Q: What does DFT-r2SCAN give for ordered Sc0.25Al0.75N in #31?
A: The net magnetic moment μ is 0.00 μ_B/atom.

Task: estimate the DFT-r2SCAN result for RuAs2O6 in P-31m.
Answer: heat of formation -1.11 eV per atom

Q: What does DFT-r2SCAN give for Ni2BH in #140?
A: The heat of formation is -0.10 eV per atom.

Q: What does DFT-r2SCAN give for ordered In0.25Ga2.75BO6 in #6?
A: The me* is 0.34 m_e.

Task: estimate the DFT-r2SCAN result for ordered YMg0.5Zn0.5Sn in #71.
Answer: net magnetic moment μ 0.00 μ_B/atom

Q: What does optB86b-vdW give for MoOBr2 in C2/m?
A: The calculated density is 5.25 g cm⁻³, the formation energy with respect to competing phases is -34 meV atom⁻¹ and the density of states at the Fermi energy is 0.44 per eV per atom.

Task: estimate the DFT-HSE06 result for Ca5P8 in #12.
Answer: computed smallest direct gap 1.91 eV

In experiments on GeS (Pnma), the electronic permittivity is 14.8 (along c) and the refractive index is 3.48 (at 589 nm).
Q: What does an independent-particle absorption spectrum (r2SCAN+D4, shifted to HSE06's gap) give for orthorhombic GeS?
A: The optical absorption edge taken at α = 1 μm⁻¹ is 2.42 eV, the independent-particle electronic dielectric constant is 10.00, the IPA birefringence Δn(0) in the static limit is 0.056, the independent-particle refractive index in the long-wavelength limit is 3.16 and the computed energy of the absorption threshold above the fundamental gap is 0.71 eV.